Simulation summary

crystal	space group	case	functional	remark	result	measured
InSe (indium monoselenide)	-	sheet, -0.5% in-plane biaxial strain	vdW-DF-cx	-	VBM depth below vacuum 6.15 eV	-
orthorhombic FeBi	Cmcm, no. 63	-	r2SCAN	not the ground state; doubtful: the average over energy may be far from the value at the Fermi level itself, and can even change the other way	mean density of states in a window of roughly ±0.4 eV centred on EF 0.835 states/eV per atom	-
α-lithium oxide	-	-	PBE	-	average volume per atom 8.3 Å³ per atom	volume 8.26 Å³/atom (diffraction)
Y2Ge2Te5	P-3m1	on the lattice of Sc2Ge2Te5	vdW-DF-cx	-	calculated electronic band gap 0.81 eV	-
calcite-type aluminum orthoborate	-	-	PBE	-	relative permittivity εr (electronic contribution, averaged over directions) 3.181; directionally averaged long-wavelength refractive index 1.784; birefringence (ne − no) -0.082	-
CuBiTe2	R3m	at 1 GPa	PET-MAD-S 1.6 (machine-learned potential)	-	average volume per atom 32.3 Å³ per atom	-
rock-salt zirconium nitride	-	+2.4% (001) biaxial strain	PET-MAD-S 1.6 (machine-learned potential)	without LO-TO splitting	top zone-centre optical mode 491 cm-1	-
cubic PbSrSn2O6	Fm-3m, no. 225	-	PBEsol	-	electron band mass 0.22 m0	-
BiTe	P-3m1	+1.6% biaxial strain in the (0001) plane, other dimensions held	vdW-DF2	-	calculated electronic band gap 0.00 eV	-
monoclinic InScAl2O6	P2_1/c, no. 14	-	PBE	without LO-TO splitting	top zone-centre optical mode 769 cm-1	-
Heusler FeNi2Si	-	-	PBE	-	magnetic moment 0.76 μ_B/atom	-
hexagonal In2Ga	P-62m, no. 189	-	rev-vdW-DF2	doubtful	mean density of states in a window of roughly ±0.2 eV centred on EF 0.431 states/eV per atom	-